| Crystal | Space group | System | Method | Remark | Result | measured |
|---|---|---|---|---|---|---|
| Be₂SnGeP₄ | I4̄, #82 | (1 0 0) slab, 7.9 Å thick | vdW-DF2 | doubtful: it includes the strain energy of another functional's geometry | specific surface energy 0.9 J/m² | - |
| Ti5Ga2Sn | Fmmm | Ge substituting for Sn, 1 in 4 | DFT-HSE06 | - | energy of substitution -0.8 eV | - |
| tetragonal YC₂ | - | (0 0 1) slab, 6.1 Å thick | DFT (LDA) | - | E_vac − EF 4.7 eV | - |
| PdGeSe₃ | C2/m, #12 | - | r2SCAN+rVV10 | - | CBM effective mass 0.34 m_0 | - |
| Sr₂CuZn₂Sb₃ | P6₃/mmc, #194 | Mg replacing Cu, substitution level 1/6 | MACE-MPA-0 (machine-learned potential) | - | energy of substitution 0.1 eV | - |
| Hf4Cu4Ge2Si2Bi3Sb | Fmm2 | - | LDA+SOC | doubtful: it includes the strain energy of another functional's geometry | excess enthalpy over a mechanical mixture of P4̄m2 Hf₂Cu₂GeSiSb₂ and P4̄m2 Hf₂Cu₂GeSiBi₂ 1.871 meV/atom | - |
| MnAl | Pm-3m | Ge substituting for Al, 1 in 16 | DFT (LDA) | - | near-Fermi-level density of states (DOS, window half-width ≈ 0.4 eV) 0.979 states/eV per atom; spin polarisation near the Fermi level -40.94 %; total magnetic moment per cell 45.54 Bohr magnetons; highest spin magnetic moment among all atomic sites 2.997 Bohr magnetons | - |
| CaPd₁₂ | P6/mmm, #191 | - | PET-OMAD-S (machine-learned potential) | - | formation energy from the elements -0.1 eV atom⁻¹ | - |
| UCu₂Si₂ | I4/mmm, #139 | - | DFT-PBEsol | - | lattice constant a 3.898 Å; lattice constant c 9.944 Å | a = 3.981, c = 9.939 Å (diffraction) |
| Mo₂Cr | P3̄m1, #164 | Re replacing Mo, substitution level 1/18 | DFT-PBEsol | - | energy of substitution -0.1 eV | - |
| NaLi2LaP2 | P-3m1 | - | DFT-PBEsol | - | CBM effective mass 0.41 m_0 | - |
| Ba2NiO4 | I4/mmm | - | PBEsol+DMFT | - | maximum long-time d-shell magnetic moment in the paramagnetic phase 0.175 Bohr magnetons; instantaneous d-shell moment (maximum over sites) 1.237 Bohr magnetons | - |
| Ca₂PbI₆ | P3̄1m, #162 | sheet, 3-layer stack | rVV10 | - | directionally averaged hole effective mass (harmonic mean) 8.907 m_0 | - |
| Pd2Ni5 | R-3m | Co substituting for Ni (site 1 of 3), 20% Co | DFT-PBEsol | - | lattice constant a 2.576 Å; lattice constant c 43.11 Å; ⟨d⟩ from the doped site to its 12 NNs 2.545 Å; lattice volume change on a per-atom basis 0.067 % | - |
| IrRhCoNi | R3m, #160 | (112̄0) slab, 5.3 Å thick | DFT-r2SCAN | - | magnetization M 1.2 μ_B/atom | - |
| BaTiV2O8 | C2/m | N substituting for O (site 1 of 3), 1 in 32 | DFT-r2SCAN | - | theoretical largest energy gap near the Fermi level 1.044 eV; theoretical HOMO-LUMO gap 1.044 eV | - |
| CaSb | P6̄2m, #189 | neutral Ca vacancy (site 2 of 2), supercell of 36 atoms | DFT-r2SCAN | - | average outward displacement of the defect's nearest neighbors 0.029 Å; maximum atomic displacement in the host lattice 0.093 Å | - |
| CaMg₂S₃ | Immm, #71 | neutral Ca vacancy, 30-atom simulation cell, with respect to the elemental phases | DFT-r2SCAN | - | formation energy E_f 7.6 eV | - |
| AgCu₂ | P3̄m1, #164 | (112̄0) slab, 4.0 Å thick | DFT-r2SCAN | - | average nearest-neighbour interatomic distance 2.495 Å; film thickness (nucleus to nucleus) 2.899 Å; minimum interatomic distance 2.359 Å | - |
| InGa₅Sb₆ | P3m1, #156 | neutral Sb vacancy (site 1 of 6), 36-atom simulation cell, with respect to the elemental phases | DFT-HSE06 | doubtful: it includes the strain energy of another functional's geometry | formation energy E_f 3.6 eV | - |
| SnSTe | Imma | (110) surface, 8.3 Å film | DFT-HSE06 | - | electron affinity 5.1 eV | - |
| SrY₂O₄ | Cmcm, #63 | - | DFT-PBEsol | doubtful | directionally averaged hole effective mass (harmonic mean) 1.395 m_0 | - |
| Sc₄TiAs₅ | - | (100) film, around 8 Å thick, {310} surface in the parent cubic setting, substitutional Mg on the outermost Sc sites | HSE12s | - | theoretical bandgap 0.0 eV | - |
| Fe₆Ga₂B | P6̄2m, #189 | - | DFT (LDA) | - | near-Fermi-level density of states (DOS, window half-width ≈ 0.4 eV) 0.776 states/eV per atom; spin polarisation near the Fermi level -30.71 %; highest spin magnetic moment among all atomic sites 2.234 Bohr magnetons | - |